Task: estimate the r²SCAN result for CaGeO3 (P-1).
Answer: average volume per atom 14 Å^3/atom
Experiment gives it a volume of 14.31 Å³/atom (diffraction).

Q: What does r2SCAN+U give for monoclinic Ni1 O6 Pr2 Ti1 (P2<sub>1</sub>/c)?
A: The average volume per atom is 12 Å^3/atom.

Q: What does r2SCAN+rVV10 give for orthorhombic B1 O6 Sc3 (Pnma)?
A: The average volume per atom is 11 Å^3/atom.

Q: What does r2SCAN+rVV10 give for monoclinic Cu2 Hg1 Se2 Si1 Te2 (C2)?
A: The average volume per atom is 25 Å^3/atom.

Q: What does r²SCAN give for tetragonal Cu1 Pd2 V1 (I4/mmm)?
A: The average volume per atom is 14 Å^3/atom.

Q: What does r²SCAN give for monoclinic Ga2 Sr5 (C2/c)?
A: The average volume per atom is 41 Å^3/atom.

Q: What does r2SCANh give for CaHgO2 (R-3m)?
A: The average volume per atom is 17 Å^3/atom.

Task: estimate the r2SCAN+U result for triclinic F4 Mn1 Sn1 (P-1).
Answer: average volume per atom 15 Å^3/atom

Task: estimate the r²SCAN result for trigonal Co3 Fe2 Ga1 (P-3m1).
Answer: average volume per atom 11 Å^3/atom

Task: estimate the r2SCAN+rVV10 result for tetragonal Al1 In1 Mn1 S4 (I-4).
Answer: average volume per atom 23 Å^3/atom

Task: estimate the HSE result for orthorhombic Ba1 Te3 Zr1 (Pnma).
Answer: average volume per atom 34 Å^3/atom

Task: estimate the r2SCAN+rVV10 result for monoclinic B1 Cu1 S1 Se1 (Cc).
Answer: average volume per atom 15 Å^3/atom

Task: estimate the r²SCAN result for orthorhombic Ag1 Ca1 Si2 (Cmcm).
Answer: average volume per atom 20 Å^3/atom

Q: What does r²SCAN give for CdZn2S3 (Cc)?
A: The average volume per atom is 21 Å^3/atom.

Task: estimate the HSE result for monoclinic Bi1 O4 Sc1 (P2/c).
Answer: average volume per atom 12 Å^3/atom

Q: What does r²SCAN give for tetragonal Ba5 Bi2 O2 (P4/mmm)?
A: The average volume per atom is 35 Å^3/atom.

Q: What does HSEsol give for rhombohedral Al1 P1 S1 Zn1 (R3m)?
A: The average volume per atom is 20 Å^3/atom.

Task: estimate the r²SCAN result for monoclinic Co1 Sc3 Si3 (C2/m).
Answer: average volume per atom 17 Å^3/atom

Task: estimate the r²SCAN result for LaNd3Ga4O12 (Pm).
Answer: average volume per atom 12 Å^3/atom

Task: estimate the r²SCAN result for hexagonal Ba2 Ni1 Si3 (P-62m).
Answer: average volume per atom 24 Å^3/atom

Task: estimate the r2SCAN+rVV10 result for Mg6Se5S (C2/m).
Answer: average volume per atom 20 Å^3/atom

Task: estimate the r²SCAN result for orthorhombic mercury(II) hydroxide fluoride (Hg(OH)F) (P2<sub>1</sub>2<sub>1</sub>2<sub>1</sub>).
Answer: average volume per atom 13 Å^3/atom
In experiments on it, the volume is 12.59 Å³/atom (diffraction).

Q: What does r²SCAN give for InGaSe3 (P61)?
A: The average volume per atom is 27 Å^3/atom.

Task: estimate the r²SCAN result for orthorhombic Ac4 P3 Se1 (Cmmm).
Answer: average volume per atom 31 Å^3/atom

Task: estimate the r²SCAN result for tetragonal Cu4 Si3 Zr1 (P4/mmm).
Answer: average volume per atom 14 Å^3/atom

Task: estimate the r²SCAN result for Cu4CdZnSn2S8 (P-42m).
Answer: average volume per atom 20 Å^3/atom

Q: What does r2SCAN+D4 give for rhombohedral Se6 Si5 (R-3m)?
A: The average volume per atom is 21 Å^3/atom.

Task: estimate the r²SCAN result for hexagonal C15 Fe5 Y12 (P-62m).
Answer: average volume per atom 15 Å^3/atom

Task: estimate the r2SCAN+U result for rhombohedral nickel orthotellurate (Ni<sub>3</sub>TeO<sub>6</sub>) (R3).
Answer: average volume per atom 10 Å^3/atom
In the lab, it shows a volume of 10.37 Å³/atom (292 K, diffraction).

Task: estimate the r²SCAN result for MgZrO3 (R-3).
Answer: average volume per atom 12 Å^3/atom

Task: estimate the r²SCAN result for ZrCoP (Pnma).
Answer: average volume per atom 14 Å^3/atom

Q: What does r²SCAN give for monoclinic Bi5 Cu4 S10 (C2/m)?
A: The average volume per atom is 22 Å^3/atom.
Experimentally, it has a volume of 22.17 Å³/atom (diffraction).